Calculated properties

* TiRhAs (titanium rhodium arsenide) [Pnma]: r2SCAN meta-GGA computed energy band gap 0.00 eV
* AgNb2Te4 [C2/m]: r2SCAN+rVV10 modulus of elasticity in shear 20 GPa, elastic modulus (E) 54 GPa
* Hf2TiO6 (hafnium titanium oxide) [P42/mnm]: r2SCAN meta-GGA clamped-ion permittivity ε∞ computed with the r2SCAN functional 5.13
* Ca-Ni-In compound CaNiIn4 [Cmcm]: r2SCAN meta-GGA atomic volume 22.4 Å3/atom [experimental value: volume = 22.13 Å³/atom (diffraction)]
* monoclinic gadolinium tungstate: r2SCAN meta-GGA atomic volume 13.9 Å3/atom
* BrGd3O8Si2 [Ima2]: HSE06 hybrid DFT computed smallest direct gap 5.67 eV
* La3Ga5SiO14 [P3]: r2SCAN meta-GGA atomic volume 12.8 Å3/atom
* Ca2Co2I (calcium cobalt iodide) [P63/mmc], (0001) facet: r2SCAN meta-GGA surface energy γ 0.29 J m-2
* cubic thallium sesquioxide: r2SCAN+rVV10 bulk modulus B 135 GPa [experimental value: bulk modulus = 147 GPa (powder, equation of state)]
* MoIr2 [Pnma]: r2SCAN meta-GGA ΔHf -0.36 eV per atom
* Y-Zn-Al compound Y3Zn2Al3 [Cmcm]: r2SCAN meta-GGA ΔHf -0.51 eV per atom
* SrLu2O4 (strontium lutetium oxide) [Cmcm]: TASK computed Eg,dir^TASK − Eg,fund^TASK 0.11 eV